When TaCo₂Al [#123] is calculated with r2SCAN, the softest optical mode frequency at q = 0 (negative if unstable) is 145.4 cm^-1.
Experiment gives TiO2 (P42/mnm) a smallest direct gap of 3.2 eV (rutile). We ran r2SCAN on rutile titanium dioxide and found that its calculated E_g^dir is 2.212 eV.
We ran vdW-DF on Ba3WO6 [Fm-3m] and found that its calculated VBM–CBM gap is 2.58 eV.
We ran vdW-DF-cx on Ti₃ReS₅Se₃ [#156] and found that its density of states within about 0.4 eV of the Fermi energy is 0.481 states/eV per atom.
When Nb₈Mn₂Cu₅ [#136] is calculated with PBE, the largest local magnetic moment (spin contribution) is 2.810 μB.
Experiment gives YTiO3 (orthorhombic perovskite, Pnma) a band gap of 1.0 eV (Mott gap). We ran PBEsol on YTiO₃ [#194] and found that its calculated VBM–CBM gap is 0.00 eV.
We ran PBE on KPb₂ [#227] (remark: without LO-TO splitting) and found that its highest Γ-point phonon frequency is 96 cm^-1.
We ran PET-OMat-S (machine-learned potential) on Fe₅NiSnGe [#38] and found that its enthalpy of formation is -0.02 eV per atom.
When ordered Zn₀.₅Cd₀.₅SnO₃ [#8] (uniaxial ε_[001] = -2.25%, ε_⊥ = 0) is calculated with PBE, the average electron effective mass is 0.21 m₀.
In the lab, Na2O (Fm-3m) shows a volume of 14.25 Å³/atom (diffraction). When sodium oxide [#224] is calculated with RPBE, the volume per atom is 22.3 Å3/atom.
We ran PBEsol on Hg2SSe [P3m1] (remark: doubtful) and found that its Voigt–Reuss–Hill shear modulus is 14.04 GPa, its modulus of elasticity (Hill average) is 38.81 GPa, its elastic stiffness constant C11 is 74.01 GPa, its elastic stiffness constant C12 is 48.90 GPa, its elastic stiffness constant C13 is 39.61 GPa and its elastic stiffness constant C33 is 87.93 GPa.
We ran PBE on ordered In₀.₅Ga₀.₅Se [#23] (+2% isotropic strain within the (001) plane) and found that its lattice parameter along the a axis is 6.751 Å, its lattice constant b is 8.154 Å, its c-axis lattice parameter is 7.962 Å, its mass per unit volume is 5.191 g/cm^3, its ⟨d_NN⟩ is 2.720 Å and its minimum distance from In to its nearest neighbors is 2.651 Å.
When KLaTi₂O₆ [#123] is calculated with PBEsol, the volume per atom is 11.8 Å3/atom.
We ran r2SCAN on a freestanding sheet of vanadium diselenide (biaxially strained in plane by +0.5%) (remark: not the ground state; doubtful) and found that its density of states within about 0.2 eV of the Fermi energy is 0.433 states/eV per atom, its spin polarization ratio near the Fermi energy is 82.04 %, its largest local magnetic moment (spin contribution) is 1.350 μB, its strain-induced change in total energy is 0.420 meV atom⁻¹ and its avg. in-plane σ_2D (tension > 0) is 0.452 N/m.
We ran PBE on Li₇Ge₂ [#65] (in the Li₇Sn₂ lattice) and found that its ⟨d_NN⟩ is 2.731 Å and its avg. NN distance at the Ge site (14 neighbors) is 3.019 Å.
Experiment gives unstrained AlN (P63mc) a static permittivity of 9. When aluminum nitride (in the GaN lattice) is calculated with r2SCAN, the static dielectric constant κ is 9.1.